{"compound": "monoclinic CoRb2F5", "space_group": "C2/m", "method": "r2SCAN meta-GGA", "largest spin moment on one atom [μB]": 3.200}
{"compound": "orthorhombic Ti2TaHfSi4", "space_group": "Pmm2", "method": "r2SCAN meta-GGA", "volume [Å³ per atom]": 15.8}
{"compound": "NaThCuS3", "space_group": "Cmcm", "method": "GGA-PBEsol", "lowest optical phonon at the zone centre (negative if imaginary) [cm⁻¹]": 43.66, "mean electronic relative permittivity": 6.385, "long-wavelength refractive index (mean over directions)": 2.527}
{"compound": "TiNbN2", "space_group": "P4/mmm", "system": "-0.8% uniaxial strain along [001]", "method": "GGA-PBEsol", "lattice constant a [Å]": 3.050, "lattice constant c [Å]": 4.256, "density [g/cm³]": 7.080, "mean distance to the nearest neighbour [Å]": 2.128, "shortest distance from Ti to its first shell of neighbours [Å]": 2.128, "longest distance from Ti to its first shell of neighbours [Å]": 2.156}
{"compound": "SnMo6S8 Chevrel phase", "method": "GFN1-xTB (tight binding)", "volume [Å³ per atom]": 18.7, "observed": "volume 18.43 Å³/atom (diffraction)"}
{"compound": "tetragonal TiBaO3", "space_group": "P4mm", "system": "uniaxial strain ε = -0.5% along [001]", "method": "GGA-PBEsol", "volume [Å³ per atom]": 12.8, "observed": "unstrained TiBaO3 (P4mm): volume 12.81 Å³/atom (298 K, diffraction)"}
{"compound": "tetragonal ordered Sr0.5Ca0.5ZrO3", "space_group": "P4mm", "method": "GGA-PBEsol", "volume [Å³ per atom]": 14.1}
{"compound": "cubic AuAg3", "space_group": "Pm-3m", "system": "keeping the Ag3In lattice", "method": "WC", "remark": "doubtful", "mean Fermi velocity [10⁵ m/s]": 10.43}